Computed values

Crystal; Space group; observed; Theory; K0 [GPa]
Ca4MgAu; F-43m, #216; -; DFT (r2SCAN); 29
CrTaO4; P21/c, #14; CrTaO4 (alloy, P42/mnm): bulk modulus 181 GPa; r2SCAN+U; 231
Ta3Nb4Rh; P4/mmm, #123; -; DFT (r2SCAN); 201
Sc4IrCu3; R-3m, #166; -; DFT (r2SCAN); 112
Y2Mg; P4/mmm, #123; -; DFT (r2SCAN); 42
ScTi5; P-62m, #189; -; DFT (r2SCAN); 87
Cu2ZnSiTe2Se2; C2, #5; -; DFT (r2SCAN); 63
Ti3VZn4; Pmmm, #47; -; DFT (r2SCAN); 114
CoFe2Se4; Cm, #8; -; DFT (r2SCAN); 66
HfZn2Ge2; Cmcm; -; DFT (r2SCAN); 111
YPd2Au; P4/mmm, #123; -; DFT (r2SCAN); 136
Sn2TeSe; R-3m, #166; -; r2SCAN+rVV10; 51
Ti4AuC2S; P-6m2, #187; -; DFT (r2SCAN); 177
Ca2Zn3Al5; Ibam; -; DFT (r2SCAN); 66
MoPd5; Cmmm, #65; -; DFT (r2SCAN); 199
Rh(SO4)F; P-1, #2; -; DFT (r2SCAN); 68
Hf3Ni2Pd2As4; Pm, #6; -; DFT (r2SCAN); 142
Pd5Pt4Al4; I4/m; -; DFT (r2SCAN); 193
Th2Al; I4/mcm, #140; -; DFT (r2SCAN); 70
pyrochlore Er2Ru2O7; -; -; DFT (r2SCAN); 216
Sr2Mg2In3; Cmcm; -; DFT (r2SCAN); 36
LaY2N3; C2/m, #12; -; DFT (r2SCAN); 153
ThOTe; P4/nmm, #129; -; DFT (r2SCAN); 35
Pd6InSb; P-6m2, #187; -; DFT (r2SCAN); 163
ZrAu2Zn2; Cmcm, #63; -; DFT (r2SCAN); 133
Li2PdH2; I4/mmm; -; DFT (r2SCAN); 48
PaNBr; R-3m, #166; -; r2SCAN+rVV10; 50
ThAu2Al2; P4/nmm, #129; -; DFT (r2SCAN); 126
C11H14O4; P21, #4; -; r2SCAN+rVV10; 17
MnW2Se2S4; Pc, #7; -; r2SCAN+rVV10; 50
UCoGe; Pnma, #62; -; DFT (r2SCAN); 105
BiCu2AlSe4; I-42m, #121; -; r2SCAN+rVV10; 63